Simulation summary

Crystal & Space group & System & Functional & Remark & Result & lab value \\
\hline
Al4PAs2Sb & - & (11-20) film, about 8 Å thick (on the ordered crystal's own axes), with Bi for the outermost Sb & PBE & - & valence band maximum below the vacuum level 5.0 eV & - \\
γ-CuTi (001) & #129 & 17.5-Å-thick slab & LDA & doubtful: it includes the strain energy of another functional's geometry & E_surf 2.8 J m⁻² & - \\
AgPbSn & Fmmm & (110) surface, 7.4 Å film & PBEsol & - & E_surf 0.6 J m⁻² & - \\
aluminum monosulfide & #186 & Br incorporated on the S sublattice (Br_S) (site 1 of 4), 1 out of 24 & r2SCAN+D3(BJ) & doubtful & cell spin magnetic moment 0.375 Bohr magnetons; largest atomic spin magnetic moment 0.015 Bohr magnetons & - \\
CoMoB & #189 & - & TPSS & - & electronic DOS in a window of about ±0.4 eV centered on the Fermi energy 0.766 states/eV per atom; spin polarization around the Fermi energy -9.65 %; largest atomic spin magnetic moment 0.260 Bohr magnetons & - \\
Bi₂SrO₆ & #162 & N incorporated on the O sublattice (N_O), 1 out of 18 & PBEsol & - & a-axis lattice constant 5.602 Å; lattice constant c 5.347 Å; mean distance between the dopant and its 2 nearest neighbours 2.203 Å; relative change in volume per atom 0.742 % & - \\
cadmium chloride & #166 & atomically thin sheet, 5 layers thick & PBE+D3(BJ) & - & theoretical lowest direct band-gap energy E_dir 3.617 eV & bulk CdCl2 (R-3m): band gap = 6.4 eV (single crystal, near-normal-incidence reflectance) \\
Fe4Ni & Fmmm & - & SevenNet-0 (machine-learned potential) & - & incompressibility 70 GPa & Fe0.8Ni0.2 (alloy, ε (hcp), P63/mmc): bulk modulus = 171.8 GPa (high-pressure phase, extrapolated to zero pressure, diamond-anvil XRD) \\
GeSi3O8 & Cmmm & neutral Si vacancy (site 1 of 2), 24-atom cell & mBJ & - & cell spin magnetic moment 4 Bohr magnetons; largest atomic spin magnetic moment 0.686 Bohr magnetons & - \\
ordered Sn₀.₂₅Ge₀.₇₅ & #160 & - & LDA & - & electronic DOS in a window of about ±0.2 eV centered on the Fermi energy 0.068 states/eV per atom & - \\
silica (010) & #33 & 7.1-Å-thick slab & PBE & - & EA 4.3 eV & SiO2 (amorphous): electron affinity = 0.9 eV (300 K, approximate) \\
Ga₂InAs₃ (100) & #44 & 4.1-Å-thick slab & HSEsol & - & valence band maximum below the vacuum level 5.6 eV & - \\
Mo₃TaN₄ & #187 & neutral Mo-on-Ta antisite (Mo_Ta), 32-atom host supercell & PBEsol & - & average outward displacement of the defect's nearest neighbors -0.010 Å; largest host-atom relaxation distance 0.020 Å & - \\
ordered Sc₀.₈In₀.₂N & #12 & neutral Sc vacancy defect (Vac_Sc) (site 1 of 2), relative to the pure elements, supercell of 30 atoms & PBE & - & defect formation enthalpy ΔHf 8.9 eV & - \\
HfCoNiSi2 & I-4m2 & neutral Ni vacancy, 25-atom cell & r2SCAN & - & electronic DOS in a window of about ±0.4 eV centered on the Fermi energy 0.496 states/eV per atom; spin polarization around the Fermi energy 6.71 %; largest atomic spin magnetic moment 0.744 Bohr magnetons & - \\
Al₃Pd₂ & #12 & Au incorporated on the Pd sublattice (Au_Pd), (112̄0)-oriented, in-plane biaxial strain of -1.5%, 1 of 12 sites doped & PBE & doubtful: it includes the strain energy of another functional's geometry & energy of substitution 0.9 eV & - \\